Calculated properties

With TASK, we obtain for Mg2SnGeN4 (Pmn21) a calculated band-gap energy of 2.62 eV. With r2SCAN, we obtain for zinc-blende beryllium oxide a calculated band-gap energy of 7.79 eV. Experimentally, BeO (wurtzite, P63mc) has a band gap of 10.6 eV. With DD-r2SCANH with spin-orbit coupling, we obtain for CdAlSbTe (Pmn2_1) a calculated band-gap energy of 1.88 eV. With HSE06, we obtain for K2Sb4S7 (C2/c) a calculated band-gap energy of 2.08 eV. With r2SCAN+rVV10, we obtain for HoAl3Cl12 (P3_112) (remark: 4f levels left out) a calculated band-gap energy of 4.78 eV. With HSE06 with spin-orbit coupling, we obtain for CsSbS2 (P2_1/c) a calculated band-gap energy of 2.60 eV. With r2SCAN, we obtain for K2PdTe2 (Immm) a calculated band-gap energy of 0.66 eV. With HSE06, we obtain for TaNbO4 (C2/m) a calculated band-gap energy of 0.93 eV. With r2SCAN, we obtain for CoPt2 (I4_1/amd) a calculated band-gap energy of 0.00 eV. With r2SCAN, we obtain for ZnTiNb2O8 (C2/c) a calculated band-gap energy of 3.29 eV. With r2SCAN+rVV10, we obtain for MnCo8 (I4/mmm) a calculated band-gap energy of 0.00 eV. Calculations on ScZrN2 (P4/mmm) with r2SCAN yield a calculated band-gap energy of 0.00 eV. With HSE06, we obtain for SrLaNiRuO6 (Pc) a calculated band-gap energy of 2.61 eV. Calculations on Ga2SiTe (I-42d) with DD-r2SCANH with spin-orbit coupling yield a calculated band-gap energy of 1.30 eV. Calculations on MgZn4O5 (Cmc2_1) with DD-r2SCANH with spin-orbit coupling yield a calculated band-gap energy of 4.09 eV. As measured, Zn0.8Mg0.2O (alloy, wurtzite, P63mc) has an optical gap of 3.75 eV (film, 300 K, nominal composition, Mg fraction 0.1725 by EDX, Tauc plot of absorption). Calculations on LaTeCl (Pnma) with HSE06+D3 yield a calculated band-gap energy of 1.42 eV. Calculations on Cd3BeTe4 (P-43m) with HSE06 yield a calculated band-gap energy of 2.10 eV. Calculations on FeNi4 (I4/m) with r2SCAN yield a calculated band-gap energy of 0.00 eV. With r2SCAN, we obtain for Hf2TlC MAX phase a calculated band-gap energy of 0.00 eV. Calculations on Mg3HgTe4 (P-43m) with r2SCAN yield a calculated band-gap energy of 1.56 eV. With TASK, we obtain for Mo2SeS3 (P2_1/m) a calculated band-gap energy of 1.09 eV. In experiments on Mo2SeS3 (alloy, P63/mmc), the optical gap is 1.79 eV (1 layer, photoluminescence). Calculations on MgCd2Te3 (Imm2) with HSE06 yield a calculated band-gap energy of 2.13 eV. Calculations on Pb2As3O6Br (P2_1/m) with HSE06 yield a calculated band-gap energy of 4.30 eV. With HSE06, we obtain for AlRuO4 (P2_1/c) a calculated band-gap energy of 1.76 eV. Calculations on CaSn2O3 (Pnma) with HSE06+D3 yield a calculated band-gap energy of 1.98 eV. With DD-r2SCANH with spin-orbit coupling, we obtain for CuScSeS (P3m1) a calculated band-gap energy of 1.50 eV. Calculations on CdMn4Se8 (F-43m) with HSE06 yield a calculated band-gap energy of 0.00 eV. With HSE06, we obtain for Sb2O2Se (I4/mmm) a calculated band-gap energy of 0.59 eV. With DD-r2SCANH with spin-orbit coupling, we obtain for NaInSi2O6 pyroxene a calculated band-gap energy of 7.72 eV. Calculations on Hg2SeS (P-4m2) with LDA yield a calculated band-gap energy of 0.00 eV. Calculations on Cu2ZnSiSe2S2 (C2) with TASK yield a calculated band-gap energy of 1.91 eV. With DD-RSH-CAM with spin-orbit coupling, we obtain for BaHf(BO3)2 (R-3c) a calculated band-gap energy of 8.68 eV.